According to GGA-PBE, Se4SnV (P-3m1) has a D(E) averaged from about 0.2 eV below to about 0.2 eV above EF of 0.463 states/eV per atom, an electron spin polarization in an energy window around EF of 70.32 % and a largest local magnetic moment (spin contribution) of 1.400 μB.
According to PET-OMat-S (machine-learned potential), ilmenite-type O3SnZn (R-3) (+1% (0001) biaxial strain) has a lowest q = 0 optical phonon frequency ν_opt (minus sign if imaginary) of 108.4 cm^-1.
According to DFT-LDA, Mg6S5Se (P3m1) (-1% biaxial strain in the (10-10) plane) has an effective mass of electrons of 0.23 m_e.
According to GFN1-xTB (tight binding), C6HfSi5 (P3m1) has a C33 of 358.6 GPa, a C44 of 4.28 GPa and a VRH Poisson's ratio of 0.386.
At the GGA-PBE level, CoFe7 (Im-3m) shows a magnetic moment per atom of 2.11 μB/atom.
At the GW (G₀W₀@PBEsol) level, cubic perovskite AlLaO3 (+3% (110) biaxial strain, out-of-plane dimension fixed) shows a calculated energy band gap of 4.60 eV. In experiments on unstrained AlLaO3 (R-3c), the band gap is 5.6 eV (single crystal, optical measurement).
According to HSE, a sheet of HfTiS2Se2 (+0.5% uniaxial strain along a shortest lattice vector) has a calculated lowest direct bandgap of 0.925 eV.
At the PET-OMat-S (machine-learned potential) level, MnMo (Pm-3m) shows a volume of 13.4 Å3/atom.
At the GGA-PBEsol level, C3Sn2Ta3Ti2 (P3m1) shows a volumetric mass density of 8.777 g/cm3, an avg. NN distance rNN of 2.217 Å, a length of lattice vector a of 3.255 Å, a lattice constant c of 18.81 Å and a Ta-site bond distance averaged over the first neighbor shell of 2.046 Å.
According to RPBE+SOC, InGaAlP3 (P3m1) has an effective mass of electrons of 0.12 m_e.
According to PET-OMat-S (machine-learned potential), cubic perovskite FeO3Sr (Pm-3m) has a bulk elastic modulus of 128 GPa. Measurements on FeO3Sr (Pm-3m) find a bulk modulus of 146 GPa.
At the GGA-PBEsol level, PdSe (P42/m) shows an enthalpy of formation of -0.33 eV per atom.